Simulation summary

Within DFT (PBEsol), Hf5Nb3C8 [P4/mmm] (-0.75% biaxial strain in the (100) plane) is found to have an average volume per atom of 11.6 A^3/atom.
Ti2CN [P-3m1] was studied in DFT (PBE), where its average volume per atom equals 9.9 A^3/atom.
Within r2SCAN meta-GGA, zinc-blende CdTe [F-43m] is found to have an average volume per atom of 35.0 A^3/atom. When it is measured, the volume is 34.01 Å³/atom (diffraction).
Within rev-vdW-DF2, orthorhombic BrF3 (bromine trifluoride) [#36] (uniaxial strain ε = +3% along [001]) is found to have an average volume per atom of 15.7 A^3/atom. In experiments on unstrained BrF3 (Cmc21), the volume is 16.07 Å³/atom (diffraction).
Within PET-OMat-S (machine-learned potential), monoclinic SiC (silicon carbide) [#8] is found to have an average volume per atom of 10.7 A^3/atom. Experiment gives SiC (R3m) a volume of 10.35 Å³/atom (diffraction).
trigonal ordered CdS0.5Se0.5 [#156] was studied in DFT-LDA, where its average volume per atom equals 25.7 A^3/atom.
rhombohedral Hf2CP [#166] was studied in DFT (PBE), where its average volume per atom equals 15.1 A^3/atom.
Within MACE-MPA-0+D3(BJ) (machine-learned potential), tetragonal PbBr2 (lead(II) bromide) [#136] (under biaxial strain of +0.5% in the (001) plane) is found to have an average volume per atom of 38.3 A^3/atom. Experimentally, unstrained PbBr2 (Pnma) has a volume of 30.34 Å³/atom (diffraction).
monoclinic ordered Si0.375Ge0.625 [#6] (under biaxial strain of +2% in the (010) plane) was studied in PET-MAD-S 1.6 (machine-learned potential), where its average volume per atom equals 22.4 A^3/atom.
orthorhombic In4B4As3Sb5 [#25] was studied in r2SCAN meta-GGA, where its average volume per atom equals 23.8 A^3/atom.
Within r2SCAN meta-GGA, trigonal ordered ZnS0.5Se0.5 [#156] (under biaxial strain of +0.5% in the (0001) plane) is found to have an average volume per atom of 21.3 A^3/atom.
hexagonal ordered GaSe0.5S0.5 [#186] was studied in revPBE+D3, where its average volume per atom equals 23.6 A^3/atom.
Within PBE+D3(BJ), cubic AuO2 (gold dioxide) [#225] is found to have an average volume per atom of 11.5 A^3/atom.
Within DFT (PBEsol), orthorhombic TiNb4VN6 [#25] (8 GPa) is found to have an average volume per atom of 9.8 A^3/atom.
Within DFT (PBEsol), tetragonal TiSnS4 [#115] is found to have an average volume per atom of 19.9 A^3/atom.
Within MACE-MPA-0 (machine-learned potential), zinc-blende ZnS [#216] (uniaxial strain ε = -0.75% along [111]) is found to have an average volume per atom of 20.1 A^3/atom. As measured, unstrained ZnS (F-43m) has a volume of 19.84 Å³/atom (diffraction).
Within bond-order (force field), CdZn4Te5 [I-4m2] (+1% uniaxial strain along [001]) is found to have an average volume per atom of 28.6 A^3/atom.
Sc3Y2N5 [I4/mmm] was studied in DFT (PBE), where its average volume per atom equals 12.9 A^3/atom.
Within DFT (PBEsol), hexagonal MoSb [#194] is found to have an average volume per atom of 20.8 A^3/atom.
hexagonal Ag3Cd [#194] (uniaxial strain ε = -1% along [11-20]) was studied in PET-OMat-S (machine-learned potential), where its average volume per atom equals 18.5 A^3/atom.
Within PET-OMat-S (machine-learned potential), rhombohedral Fe3GaBi [#166] is found to have an average volume per atom of 15.6 A^3/atom.
tetragonal PtCuAl4 [#97] was studied in RPBE, where its average volume per atom equals 16.0 A^3/atom.
tetragonal ordered Ba0.5Sr0.5NbO3 [#123] was studied in DFT-LDA, where its average volume per atom equals 13.0 A^3/atom.
Within SCAN, Au3Ga [Pm-3m] is found to have an average volume per atom of 16.7 A^3/atom.
Within DFT (PBE), tetragonal ordered W0.5Mo0.5O2 [#113] is found to have an average volume per atom of 11.3 A^3/atom.
Within DFT (PBE), monoclinic YAl3O6 [#12] (under biaxial strain of -2.4% in the (001) plane) is found to have an average volume per atom of 11.3 A^3/atom.
LuTe [P63/mmc] was studied in PET-MAD-S 1.6 (machine-learned potential) (remark: doubtful: it relaxed to a cell whose proportions differ from the given one's by over 8%), where its average volume per atom equals 27.7 A^3/atom. In the lab, LuTe (Fm-3m) shows a volume of 26.48 Å³/atom (diffraction).
SnTiN2 [R-3m] was studied in DFT (PBEsol), where its average volume per atom equals 12.0 A^3/atom.
NiPS3 [C2/m] was studied in PBE+D3(BJ), where its average volume per atom equals 17.6 A^3/atom.
Within DFT (PBE), wurtzite aluminum nitride [#186] (uniaxial strain ε = +2.4% along [11-20]) is found to have an average volume per atom of 10.8 A^3/atom. When unstrained AlN (P63mc) is measured, the volume is 10.43 Å³/atom (diffraction).
orthorhombic MgHf2O5 [#63] (uniaxial strain ε = -2.4% along [010]) was studied in SevenNet-0 (machine-learned potential), where its average volume per atom equals 13.4 A^3/atom.
Within DFT-LDA, tetragonal ZrSiTe (zirconium silicon telluride) [#129] is found to have an average volume per atom of 20.6 A^3/atom. As measured, it has a volume of 21.66 Å³/atom (295 K, diffraction).